formula	symmetry	experiment	theory	ΔEf [eV atom⁻¹]
HoCu2Au4 intermetallic	#139	-	r2SCAN meta-GGA	-0.41
MnFeF4	I41md	-	r2SCAN+U+rVV10	-2.73
EuGaGe	P63/mmc	-	r2SCAN meta-GGA	-0.71
Ag5AsO4	#82	-	r2SCAN meta-GGA	-0.46
KFeO2	P3221	KFeO2 (Pbca): formation enthalpy -691 kJ/mol (298 K, thermochemical tables)	r2SCAN+U	-1.76
CsMgAsO4	#14	-	r2SCAN meta-GGA	-2.14
BaOsIr5P2	P4/mmm	-	r2SCAN meta-GGA	-0.52
thallium indium disulfide	#227	-	r2SCAN+rVV10	-0.64